Simulation summary

According to PBEsol, rhombohedral NbTaLi2O6 [R3] (+2.4% uniaxial deformation along [11-20]) has a computed band gap of 3.4 eV.
At the HSE06 level, a two-dimensional structure of TiSSe (using the SnSSe cell parameters) shows a computed band gap of 1.1 eV.
At the PBE level, rhombohedral Sn2Co3Ag3 [R3m] (AFM, alternating (10-10) planes) shows a computed band gap of 0.0 eV.
At the PBEsol level, tetragonal TiZr2SiO8 [I-4m2] (biaxially strained by +1% in the (001) plane) shows a computed band gap of 3.5 eV.
At the HSE06@PBE level, rhombohedral AlGaAsSb [R3m] (+0.5% uniaxial deformation along [0001]) shows a computed band gap of 1.0 eV.
According to r2SCAN, hexagonal NbGaC2 [P63mc] has a computed band gap of 0.4 eV.
At the r2SCAN+D3(BJ) level, trigonal Zn2PCl [P3m1] shows a computed band gap of 0.0 eV.
According to optB88-vdW, trigonal TiCl2 [P-3m1] (pressurized to 1.5 GPa) has a computed band gap of 0.0 eV.
At the PBE0@PBE level, tetragonal Al2YLaO6 [P4/mmm] (pressurized to 10 GPa) shows a computed band gap of 5.7 eV.
According to PBEsol, CaZn3O4 [Amm2] (-2% biaxial strain in the (010) plane) has a computed band gap of 1.2 eV.
At the PBE+D3(BJ) level, rhombohedral CdCl2 [R-3m] (biaxially strained by +2% in the (0001) plane) shows a computed band gap of 3.3 eV. When unstrained CdCl2 (R-3m) is measured, the band gap is 6.4 eV (single crystal, near-normal-incidence reflectance).
According to PBE0@PBE, monoclinic Al4GaInN6 [Cm] has a computed band gap of 4.0 eV.
According to PBEsol, corundum V2O3 [R-3c] (strained +4.5% in shear between [0001] and [1-100]) has a computed band gap of 0.0 eV. Measurements on unstrained V2O3 (phase not stated) find a band gap of 0.6 eV (approximate, insulating phase below about 150 K).
At the PBE+D3(BJ) level, a two-dimensional structure of Ge2CO2 (-3% in-plane biaxial strain) shows a computed band gap of 1.9 eV.
According to PBEsol, Ba2Mn2OSe2F2 [I4/mmm] (no spin) has a computed band gap of 0.0 eV.
At the LDA level, trigonal Ge2VSbTe5 [P3m1] (biaxially strained by -1.6% in the (0001) plane) shows a computed band gap of 0.0 eV.